RPBE predicts that cassiterite (SnO₂) has a volume of 12.8 Å³ per atom. When it is measured, the volume is 11.92 Å³/atom (diffraction).
PET-OMat-S (machine-learned potential) predicts that TiNbMoAl (F4̄3m, no. 216) has a volume of 16.5 Å³ per atom.
PET-OMat-S (machine-learned potential) predicts that rock-salt SnTe (Fm3̄m, no. 225) (+1.5% biaxial strain parallel to (0001)) has a volume of 33.4 Å³ per atom. As measured, unstrained SnTe (Fm-3m) has a volume of 31.11 Å³/atom (diffraction).
PBE predicts that Na₄SnO₄ (P1̄, no. 2) (uniaxial [001] strain of +2%) has a volume of 15.7 Å³ per atom. As measured, unstrained Na4SnO4 (P-1) has a volume of 15.05 Å³/atom (293 K, diffraction).
LDA predicts that Sc₂Te₃ (R3̄m, no. 166) has a volume of 27.7 Å³ per atom. Experiment gives Sc2Te3 (Fddd) a volume of 29.41 Å³/atom (298 K, diffraction).
PBE predicts that Ti₂CrSi₆ (C222, no. 21) has a volume of 13.4 Å³ per atom.
PBEsol predicts that CsPbBr₃ (Amm2, no. 38) has a volume of 39.3 Å³ per atom. As measured, CsPbBr3 (Pnma) has a volume of 39.66 Å³/atom (293 K, diffraction).
PBE gives Ca2CoNi2Ge2 (Pmma) a volume of 18.1 Å³ per atom.
Stillinger-Weber (force field) gives HgZnSTe (R3m) (+1% uniaxial strain along [11-20]) a volume of 25.9 Å³ per atom.
r2SCAN predicts that epsilon-FeSi (P213) has a volume of 10.8 Å³ per atom.
PET-MAD-S 1.6 (machine-learned potential) predicts that CdHgS₂ (P3m1, no. 156) has a volume of 25.8 Å³ per atom.
PBE predicts that S (P3₂21, no. 154) (remark: doubtful) has a volume of 32.3 Å³ per atom. In experiments on S (Fddd), the volume is 26.15 Å³/atom (293 K, diffraction).
PET-OMAD-S (machine-learned potential) gives NbMo2CN2 (P-6m2) a volume of 10.2 Å³ per atom.
PBEsol gives GeSi₄ (R3m, no. 160) (uniaxial [112̄0] strain of +1.5%) a volume of 20.7 Å³ per atom.
PBEsol predicts that CaVAsO6 (Cm) (-1% biaxial strain in the (001) plane) has a volume of 14.3 Å³ per atom.
PET-OMat-S (machine-learned potential) gives SrLi4CTe (R3m) (at 3 GPa) a volume of 16.7 Å³ per atom.